{"formula": "monoclinic TlGeSe₃", "sg": "P2₁/c", "xc": "DFT (r2SCAN)", "atomic volume [Å³/atom]": 31.8}
{"formula": "hexagonal AgBaAs", "sg": "P6̄m2", "observed": "AgBaAs (P63/mmc): volume 27.32 Å³/atom (diffraction)", "xc": "HSEsol", "atomic volume [Å³/atom]": 27.0}